* Nb3P2 (space group Pnma): DFT-r2SCAN density 7.11 g/cm^3, energy above the convex hull of competing phases 33 meV/atom, cohesive energy 6.19 eV/atom, DOS at the Fermi level 0.52 per eV per atom
* NaCo(SO4)2 (space group C2/m), no spin: r2SCAN+rVV10 B0 62 GPa
* NaAlSiO4 (space group P21/m): DFT-r2SCAN density 3.24 g/cm^3, cohesive energy 5.80 eV/atom; vs observed: NaAlSiO4 (carnegieite): density = 2.513 g/cm³ (X-ray density)
* KTi3Bi5 (space group P6/mmm): r2SCAN+rVV10 net magnetization 0.0 μ_B/atom
* L10 CoPt (space group P4/mmm): the RPA on formation and cohesion (on r2SCAN's orbitals) RPA atomization energy per atom 5.02 eV/atom
* La3GaO6 (space group Cmc21): DFT-r2SCAN Debye-averaged speed of sound 3.10 km s⁻¹, maximum sound velocity over all directions 6.13 km s⁻¹, speed of the slowest acoustic mode in its slowest direction 2.37 km s⁻¹, Zac (polycrystalline) 33.8 MRayl, minimum lattice thermal conductivity at 300 K (Cahill model) 0.87 W/(m K)
* quadruple perovskite EuCu3Fe4O12(100) surface: DFT-r2SCAN surface energy 1.3 J m-2
* Ge3Te4 (space group P-3m1): r2SCAN+rVV10 formation enthalpy 0.0 eV/atom
* Hf2GaSb3 (space group P-4m2): rev-vdW-DF2 net magnetization 0.0 μ_B/atom
* Gd3CuO6 (space group P-1): DFT-HSE06 calculated Eg (direct) 2.50 eV
* HfZrSb(001) surface (space group Pnma): DFT-r2SCAN surface energy 1.5 J m-2
* KSbO2 (space group C2/c): derived from r2SCAN and from the RPA on the volume (on r2SCAN's orbitals) contraction due to the RPA correction 2.4 %
* Ba5Y3Se8 (space group R-3m): DFT-r2SCAN net magnetization 0.0 μ_B/atom
* cubic Lu2O3: DFT-r2SCAN formation enthalpy -3.9 eV/atom; vs observed: formation enthalpy = -1878.2 kJ/mol (cubic, 298 K)
* Na2H2P2O7·6H2O (space group C2/c): HSE06+D3 net magnetization 0.0 μ_B/atom
* SrZrF6 (space group Cmme): diffusion Monte Carlo on cohesion (with LDA's fixed nodes, against r2SCAN) diffusion Monte Carlo correction to the cohesive energy 0.03 eV/atom
* Fe7Ni2 (space group P-3m1): r2SCAN+DMFT at 600 K with a fixed double counting, paramagnetic energy gap from paramagnetic DMFT 0.0 eV, maximum DMFT instantaneous local moment √⟨m_z²⟩ 2.47 μ_B, largest long-lived local moment along one axis in paramagnetic DMFT 2.02 μ_B
* Ba8Bi4O17 (space group Cm): G0W0 from r2SCAN minimum direct G0W0 band gap (r2SCAN starting point) 2.32 eV, smallest vertical gap minus band gap by single-shot GW on r2SCAN orbitals 0.00 eV
* KMn3S6 (space group P-3m1): r2SCAN+DMFT at 600 K with a fixed double counting, paramagnetic energy gap from paramagnetic DMFT 0.0 eV, maximum DMFT instantaneous local moment √⟨m_z²⟩ 3.15 μ_B
* PdSeI2(1-10) surface (space group P-1): r2SCAN+rVV10 surface energy 0.2 J m-2
* Hf3Fe2Si3 (space group Cmcm): DFT-r2SCAN G 101 GPa, E-modulus 250 GPa
* MgAl2S4 (space group I-4): r2SCAN+rVV10 calculated energy gap 3.8 eV; vs observed: MgAl2S4 (Pnma): band gap = 4.14 eV (single crystal, 300 K, optical energy gap)
* AlV3O9 (space group C2/c): DFT-r2SCAN G 35 GPa, E-modulus 85 GPa
* FeAlTiO5 (space group Cmc21): PBEsol+DMFT at 600 K relative spectral weight of the magnetic ions at the poorer edge of that gap 0.00 %
* Sr2Zn3As2O2 (space group I4/mmm): DFT-HSE06 K_HSE06 72.3 GPa, HSE06 shear modulus G 46 GPa, elastic modulus E at the HSE06 level 115 GPa
* ScTi3N4 (space group C2/m): DFT-r2SCAN V/N 10 Å3/atom
* Mg2Cd2Te3Se (space group C2): r2SCAN+rVV10 formation enthalpy -0.8 eV/atom
* Ti3TaN (space group Pm-3m), j: 0.0, double counting: fixed, bands: pbesol, kelvin: 600: PBEsol+DMFT at 600 K with J = 0 eV and a fixed double counting, paramagnetic energy gap from paramagnetic DMFT 0.0 eV, DFT+DMFT mass enhancement factor 1.10, DMFT Sommerfeld coefficient per mole of formula units 7.1 mJ/(mol K²), largest long-lived local moment along one axis in paramagnetic DMFT 0.10 μ_B, maximum DMFT instantaneous local moment √⟨m_z²⟩ 1.45 μ_B
* MnGa2 (space group P4/mmm), no spin: DFT-r2SCAN V/N 14 Å3/atom
* ZrTi2N3 (space group Immm): DFT-r2SCAN formation enthalpy -1.9 eV/atom
* Ti2AlC MAX phase: DFT-r2SCAN density 4.04 g/cm^3, energy above the convex hull of competing phases -13 meV/atom, cohesive energy 5.94 eV/atom, DOS at the Fermi level 0.31 per eV per atom; vs observed: density = 4.1 g/cm³ (211 MAX phase)
* Ni9O10 (space group P-1): DFT-r2SCAN G 94 GPa, E-modulus 243 GPa